Crystal & Symmetry & Case & Functional & Remark & Calculated minimum direct band gap [eV] & experiment \\
\hline
(110) zinc-blende CdSe surface & F$\bar{4}$3m & film thickness 6.6 Å & PBE & - & 1.434 & bulk CdSe (zincblende, F-43m): band gap 1.67 eV \\
Zr2N2S & P63/mmc & (11-20) surface, 7.1 Å film & HSE06@PBE & - & 2.688 & - \\
(11$\bar{2}$0) ordered GaAs$_{0.5}$Sb$_{0.5}$ surface & P3m1 & film thickness 10.6 Å & HSE06 & - & 1.313 & bulk GaAs0.5Sb0.5 (alloy, F-43m): band gap 0.81 eV \\
(11$\bar{2}$0) ordered KBeAs$_{0.5}$P$_{0.5}$ surface & P$\bar{6}$m2 & film thickness 7.6 Å & PBEsol & - & 1.517 & - \\
(100) ordered In$_{0.5}$Ga$_{0.5}$P surface & Pmn2$_{1}$ & film thickness 8.1 Å & PBEsol+D3(BJ) & - & 1.699 & bulk In0.5Ga0.5P (alloy, F-43m): band gap 1.85 eV (direct) \\
(110) zinc-blende GaAs surface & - & film thickness 12.1 Å & HSEsol & - & 1.749 & bulk GaAs (zincblende, F-43m): band gap 1.42 eV (300 K, spectroscopic ellipsometry) \\
hexagonal diamond (C) & - & (0001) face, H-terminated 10.4 Å slab & HSE06@PBE & - & 3.118 & bulk C (diamond): smallest direct gap 7.3 eV (E0' transition) \\
InOBr & Pmmn & - & HSE06@PBE & - & 3.292 & - \\
GeSb$_{2}$Te$_{4}$ & R3m & - & HSE06 & - & 0.411 & - \\
Bi2O3 & R-3c & (0001) surface, 9.2 Å film & PBEsol & - & 1.992 & bulk Bi2O3 (β, tetragonal, P-421c): band gap 2.58 eV \\
α-quartz GeO2 & P3221 & - & HSE06@PBE & - & 5.102 & band gap 6.6 eV (hexagonal, quartz type) \\
Sc2InN3 & P-3m1 & (10-10) surface, 8.4 Å film & HSE06+D3(BJ)-ATM & - & 0.835 & - \\
PbSe & - & thin (110)-oriented layer, about 13 Å thick, with cadmium in place of the outermost lead & HSE06@PBE & - & 1.019 & - \\
(11$\bar{2}$0) CuPt-type In$_{0.5}$Ga$_{0.5}$As surface & - & film thickness 4.2 Å & HSE06 & - & 2.441 & bulk In0.5Ga0.5As (alloy, F-43m): band gap 0.75 eV \\
monoclinic Ge3SSeTe & Cm, #8 & - & SCAN & - & 0.399 & - \\
GeSb$_{2}$Se$_{4}$ & R3m & nanosheet, 1L nanosheet & HSE06 & doubtful & 0.630 & - \\
(110) rock-salt LiCl surface & Fm$\bar{3}$m & film thickness 20.0 Å & PBE & - & 5.197 & bulk LiCl (rock salt, Fm-3m): band gap 9.4 eV (mostly low-temperature values) \\
orthorhombic GeS & Pnma & - & PBE+rVV10L & - & 1.174 & smallest direct gap 1.6 eV (single crystal, room-temperature absorption) \\
(010) ordered GeS$_{0.5}$Te$_{0.5}$ surface & Cm & film thickness 13.9 Å & HSE03 & doubtful: the cells may differ in a second way, such as a distortion that only some of them made, so their differences needn't come from the stated change & 0.910 & - \\
(110) SnKCsCl$_{6}$ surface & F$\bar{4}$3m & film thickness 14.9 Å & PBE & - & 2.578 & - \\
(110) ordered In$_{0.5}$Al$_{0.5}$N surface & I$\bar{4}$2d & film thickness 8.3 Å & LDA & - & 0.982 & In0.5Al0.5N (alloy, wurtzite, P63mc): optical gap 2.56 eV (film, sputtered on sapphire, degenerate n-type 10^20-10^21 cm-3, Burstein-Moss shifted) \\
ordered Sc$_{0.5}$In$_{0.25}$Al$_{0.25}$N & C2/m & - & LDA & - & 1.771 & - \\
(110) zinc-blende InSb surface & - & film thickness 7.0 Å & revPBE & - & 0.851 & bulk InSb (sphalerite, F-43m): band gap 0.17 eV (300 K, direct) \\
PtSnS$_{4}$ & P2/m & nanosheet, 1L nanosheet & HSE06 & - & 2.657 & - \\
tetragonal NaGaTe2 & I4/mcm, #140 & - & HSE06@PBE & - & 0.844 & - \\
β-InSe & P63/mmc & sheet, 1 layer & LDA & - & 1.732 & InSe (P63/mmc): band gap 1.34 eV (as the energy of the lowest free exciton, at 17 K, by optical absorption, on a single crystal) \\
Si3GeSn2 & Imm2 & (100) surface, 8.2 Å film, hydrogen-capped & HSE06 & - & 1.567 & - \\
IrSbS & Pmn2$_{1}$ & - & LAK & - & 1.455 & - \\
(11$\bar{2}$0) GaBAsSb surface & R3m & film thickness 7.7 Å & HSE06@PBE & - & 1.596 & - \\
ordered Mg$_{0.5}$Zn$_{0.5}$O & P3m1 & - & PBEsol+D3 & - & 1.752 & Mg0.5Zn0.5O (alloy, P63mc): band gap 4.5 eV (film) \\
InP & - & (110) film, about 13 Å thick, with Sb for the outermost P & HSE06@PBE & - & 0.902 & - \\
(010) SnGeSi$_{4}$ surface & Imm2 & H-terminated 18.0 Å slab & WC & - & 0.317 & - \\